DFT results

β-MnSe by GGA-PBEsol (remark: not the ground state; doubtful) → enthalpy of formation -0.2 eV per atom [lab value: MnSe (Fm-3m): formation enthalpy = -178 kJ/mol]
In2YAl3N6 in Cm by SevenNet-0 (machine-learned potential) → atomic volume 14 Å^3/atom
KOSeTi in Pmm2, -1.5% biaxial strain in the (100) plane by GGA-PBEsol → D(E) averaged from about 0.2 eV below to about 0.2 eV above E_F 0.499 states/eV per atom, mean magnitude of the group velocity on the Fermi surface 1.852 10⁵ m/s, DOS spin polarization near E_F 95.31 %, maximum site-projected spin moment 0.565 Bohr magnetons, avg. in-plane stress (+ = tension) -1.435 GPa
WO3 in P4/nmm, -1% biaxial strain in the (100) plane by r²SCAN → calculated energy band gap 0.9 eV [lab value: WO3 (P21/c): band gap = 2.6 eV (n-type)]
iron boride FeB2 in Pnma, +1% biaxial strain in the (010) plane by r²SCAN → calculated E_g^dir 0.728 eV
B1 CV by GGA-PBEsol (remark: doubtful) → elastic-constant Debye temperature T_D 980.8 K
Li7BiO6 in R3 by HSE → calculated E_g^dir 3.748 eV
TiFePt3Ni3 in P-4m2 by GGA-PBEsol (remark: doubtful: it includes the strain energy of another functional's geometry) → enthalpy of formation -0.4 eV per atom
zinc-blende GaN, +3% biaxial strain in the (110) plane by GFN1-xTB (tight binding) → atomic volume 13 Å^3/atom [lab value: unstrained GaN (P63mc): volume = 11.52 Å³/atom (diffraction)]
indium aluminum oxide InAl3O6 in R3, +1.5% biaxial strain in the (10-10) plane by HSE06@PBE → calculated E_g^dir 5.329 eV
beryllium zinc sulfide BeZn3S4 in P3m1, +1% biaxial strain in the (11-20) plane by r²SCAN → hole effective mass (harmonic mean over directions) 0.568 m_e, E_strained − E_unstrained 1.681 meV atom⁻¹, avg. in-plane stress (+ = tension) 1.556 GPa
niobium tungsten sulfide NbW2S6, freestanding sheet, +2.4% uniaxial strain along a shortest lattice vector by GFN1-xTB (tight binding) → D(E) averaged from about 0.2 eV below to about 0.2 eV above E_F 0.601 states/eV per atom, E_strained − E_unstrained 4.166 meV atom⁻¹, 2D uniaxial stress σ (positive in tension) 1.910 N/m
HgPb2S2Se in P3m1 by r²SCAN → calculated energy band gap 0.4 eV
strontium titanium oxide SrTiO3 in P3m1 by GGA-PBEsol → atomic volume 12 Å^3/atom [lab value: SrTiO3 (Pm-3m): volume = 11.91 Å³/atom (diffraction)]
Cr3KO9Si2 in Cmcm by PBE+U → atomic volume 13 Å^3/atom
strontium titanium zirconium oxide Sr2TiZrO6 in P4/mmm by GGA-PBEsol → enthalpy of formation -3.3 eV per atom